Calculated properties

Crystal & Symmetry & Case & lab value & Functional & Remark & Average volume per atom [Å³/atom] \\
\hline
GaBiO4 & Cmmm & - & - & r²SCAN & - & 11.8 \\
KClF & I4/mmm & - & - & BLYP & - & 24.1 \\
In$_{2}$AuAg$_{3}$Ca$_{2}$ & P-4m2, #115 & - & - & MACE-MPA-0 (machine-learned potential) & - & 22.0 \\
BiInNa$_{2}$Cl$_{6}$ & R3, #146 & - & - & GGA-PBEsol & - & 28.8 \\
ordered SiTe$_{0.5}$S$_{1.5}$ & Cm, #8 & - & - & LDA & - & 25.8 \\
CuBO2 & C2/c & - & - & r2SCAN+D3(BJ) & - & 10.5 \\
PtIr2Cu3 & P-6m2 & +1.5% biaxial strain in the (0001) plane & - & MACE-MPA-0 (machine-learned potential) & - & 13.8 \\
PbSnRh$_{10}$ & C2/m, #12 & +2% uniaxial strain along [100] & - & r²SCAN & - & 15.0 \\
magnesium orthogermanate (Mg$_{2}$GeO$_{4}$) & Imma, #74 & at 12 GPa & Mg2GeO4 (Fd-3m) at ambient pressure: volume = 10.01 Å³/atom (diffraction) & MACE-MPA-0 (machine-learned potential) & - & 9.9 \\
Ta2Ge & I4/mmm & - & - & HSE & - & 17.0 \\
Al$_{5}$Ti & P6$_{3}$22, #182 & - & - & GGA-PBEsol & - & 16.0 \\
ordered Ti$_{0.5}$Zr$_{0.5}$TaGe & I4mm, #107 & - & - & HSE12s & - & 17.8 \\
ordered ZrTa$_{0.5}$Nb$_{0.5}$Ge & P-4m2, #115 & - & - & HSE & - & 18.5 \\
NbCu$_{3}$Se$_{3}$Te & R3m, #160 & - & - & r²SCAN & - & 23.6 \\
Ga4PAsSb2 & Amm2 & - & - & LDA & - & 24.2 \\
PbFe$_{2}$Ba$_{3}$O$_{9}$ & P-3m1, #164 & - & - & r²SCAN & not the ground state & 13.3 \\